Simulation summary

| compound | space group | system | functional | remark | result | experiment |
|---|---|---|---|---|---|---|
| Pt3Al | Pm-3m | Sn substituting for Al, 1 in 8 | HSE12 | - | density of states within about 0.4 eV of the Fermi level 0.438 states/eV per atom | - |
| In3Al2As3Sb2 | Imm2, No. 44 | - | PET-MAD-S 1.6+D3(BJ) (machine-learned potential) | without LO-TO splitting | top optical phonon 347 cm-1 | - |
| CaLaCo4P4 (calcium lanthanum cobalt phosphide) | P4/mmm, No. 123 | neutral vacancy on the Ca sublattice (V_Ca), calculated in a cell of 40 atoms | DFT-r2SCAN | - | mean outward shift of the defect site's first shell of neighbours -0.025 Å; largest shift of a host atom 0.039 Å | - |
| Ta7NbC4 (tantalum niobium carbide) | Pm, No. 6 | - | DFT-r2SCAN | - | volume 14 Å³/atom | - |
| Pd-Au-Zn compound Pd2AuZn3 | P4/mmm, No. 123 | - | DFT-HSE06 | - | density of states within about 0.4 eV of the Fermi level 0.248 states/eV per atom | - |
| CuSiO3 | Pmma | P substituting for O (2-fold site), 1 in 18 | HSE06+D3(BJ) | not the ground state; doubtful | theoretical widest gap near the Fermi level 1.466 eV | undoped CuSiO3 (dehydrated dioptase, R-3): band gap 3.52 eV (powder, 300 K, UV-VIS reflectance) |
| Sc-Ni compound ScNi7 | P-6m2, No. 187 | neutral vacancy on the Ni sublattice (V_Ni) (site 1 of 3), calculated in a cell of 24 atoms | DFT-PBEsol | - | mean outward shift of the defect site's first shell of neighbours -0.013 Å; largest shift of a host atom 0.028 Å | - |
| VP4 (vanadium tetraphosphide) | - | (001)-oriented film, thickness of about 8 Å, with substitution of the outermost P by Sb | BLYP | - | theoretical band gap 0.0 eV | - |
| NbSnS2Se2 | C2/m | - | DFT (LDA) | - | density of states within about 0.4 eV of the Fermi level 0.304 states/eV per atom | - |
| Ru-Al compound RuAl6 | Cmcm, No. 63 | Co on the Ru site (Co_Ru), sublattice concentration 1/4 | SCAN+rVV10 | - | density of states within about 0.4 eV of the Fermi level 0.307 states/eV per atom | - |
| InGaS3 (indium gallium sulfide) | P61, No. 169 | Zn on the Ga site (Zn_Ga), sublattice concentration 1/6 | WC | - | theoretical widest gap near the Fermi level 1.920 eV; theoretical gap between filled and empty levels 0.000 eV | undoped InGaS3 (P61): band gap 2.73 eV (imaging spectroscopic ellipsometry) |
| Sr3MgAl8 | R3m | Tl substituting for Al (site 2 of 4), 1 in 32 | r2SCAN+D3(BJ)+SOC | - | density of states within about 0.4 eV of the Fermi level 0.503 states/eV per atom | - |
| Li2HgSiSe4 | I-42m | neutral Hg-on-Si antisite, 32-atom cell | DFT-HSE06 | - | theoretical widest gap near the Fermi level 1.694 eV; theoretical gap between filled and empty levels 0.000 eV | - |
| Ag-Al compound Ag6Al | I4/mmm, No. 139 | (001) face, 13.5 Å slab | DFT-HSE06 | - | work function 4.1 eV | - |
| Li3Al2GaS6 (lithium aluminum gallium sulfide) | Cm, No. 8 | - | RPA@r2SCAN | doubtful: it includes the strain energy of another functional's geometry | energy of mixing from LiAlS2 and LiGaS2 in the R3m structure 2.297 meV/atom | - |
| La2Al2Se | - | (11-20) film, about 9 Å thick (on the ordered crystal's own axes), with Y for the outermost La | DFT-PBEsol | - | mean distance to the nearest neighbour 2.775 Å; height between the outermost atoms 6.731 Å; distance from a replaced site to the nearest atom of the rest of the film 2.890 Å | - |
| CsNaHgS2 (cesium sodium mercury sulfide) | C2/m, No. 12 | neutral vacancy on the Na sublattice (V_Na), calculated in a cell of 30 atoms | DFT-HSE06 | - | theoretical widest gap near the Fermi level 3.029 eV; theoretical gap between filled and empty levels 0.000 eV; net spin moment of the cell 1 μB; largest spin moment on one atom 0.200 μB | - |
| Ga4NAs2Sb | I-42m, No. 121 | - | DFT-r2SCAN | - | energy of formation -0.3 eV/atom | - |
| Li2AgInCl6 | R3 | Sn substituting for In, 1 in 4 | DFT-r2SCAN | - | substitution energy 1.5 eV | - |
| Cs2AuBi | Cmcm | P substituting for Bi, 1 in 8 | DFT-r2SCAN | - | lattice constant a 11.79 Å; lattice constant b 7.926 Å; lattice constant c 7.478 Å; mean distance from the doped site to its 2 nearest neighbours 2.373 Å; change in volume per atom -2.368 % | - |
| W2MoVTe8 (tungsten molybdenum vanadium telluride) | Imm2, No. 44 | neutral interstitial Te (Te_i), calculated in a cell of 24 atoms | rVV10 | - | density of states within about 0.4 eV of the Fermi level 0.257 states/eV per atom; spin polarisation near the Fermi level 0.10 %; net spin moment of the cell 0.298 μB; largest spin moment on one atom 0.512 μB | - |
| Hf3VSe6Te2 | Pm, No. 6 | atomically thin sheet, 2-layer | rVV10 | - | density of states within about 0.2 eV of the Fermi level 0.442 states/eV per atom; spin polarisation near the Fermi level 74.60 %; largest spin moment on one atom 1.440 μB | - |
| Ge2STe | Pmc21, No. 26 | Al on the Ge site (Al_Ge) (next to 1 S), sublattice concentration 1/16 | DD-r2SCANH | doubtful: the step to a band edge, which was taken from another method's bands, may not hold here | theoretical gap between filled and empty levels 0.000 eV | - |
| Mo2VSe5Te | - | atomically thin sheet | DFT-r2SCAN | - | lattice constant a 3.363 Å; lattice constant b 17.52 Å; height between the outermost atoms 3.533 Å | - |
| Pd4GeSi3 | Pm | Ni substituting for Si (site 3 of 3), 1 in 12 | DFT-r2SCAN | - | substitution energy 0.5 eV | - |
| Fe5AgGe2 | Pn-3m | far pair | DFT-r2SCAN | - | density of states within about 0.4 eV of the Fermi level 0.652 states/eV per atom; spin polarisation near the Fermi level -47.51 %; net spin moment of the cell 26.04 μB; largest spin moment on one atom 2.860 μB | - |
| HfZrTaSe6 (hafnium zirconium tantalum selenide) | R3, No. 146 | - | MS-B86bl | doubtful: it includes the strain energy of another functional's geometry | energy of mixing from Zr2TaSe6 and Hf2TaSe6 in the R-3 structure -0.166 meV/atom | - |
| Hf2CrN3 (hafnium chromium nitride) | Immm, No. 71 | (010) face, 8.9 Å slab | DFT-r2SCAN | - | net moment 0.4 μB/atom | - |
| PNO | I212121, No. 24 | neutral interstitial O (O_i), pure-element reservoirs, 48-atom supercell | DFT-PBEsol | - | defect formation energy 1.1 eV | - |
| Ba-Mg-Au-Zn compound BaMgAu2Zn | I-4m2, No. 119 | (100) face, 8.7 Å slab | DFT-r2SCAN | - | mean distance to the nearest neighbour 2.807 Å; distance between the film's outermost nuclei 6.623 Å; shortest distance between two atoms 2.632 Å | - |
| Ni-Au-Sn compound NiAu4Sn10 | R-3m, No. 166 | (10-11) face, 7.9 Å slab | MACE-MPA-0 (machine-learned potential) | - | surface energy 0.5 J/m2 | - |
| Fe-Co-Ni compound Fe3Co2Ni3 | P3m1, No. 156 | - | SOGGA | doubtful: it includes the strain energy of another functional's geometry | energy of formation 0.0 eV/atom | - |